compound & space group & theory & remark & result & observed \\
\hline
alpha-tellurium(IV) oxide & #92 & PBE0 & - & lattice parameter a 4.877 Å; lattice parameter c 7.718 Å & a = 4.8 Å (tetragonal) \\
Rb2CO3 & P21/c & r2SCAN & - & lattice parameter a 5.865 Å; lattice parameter b 10.017 Å; lattice parameter c 7.435 Å; unit cell parameter beta 98.26 deg & - \\
Cu2MnIn & Fm-3m & SCAN & - & volume per atom 15 A^3/atom & volume 15.02 Å³/atom (diffraction) \\
iseite (Mn$_{2}$Mo$_{3}$O$_{8}$) & - & r2SCAN+D3 & D3 may have made this false & formation energy from the elements -2.1 eV per atom & - \\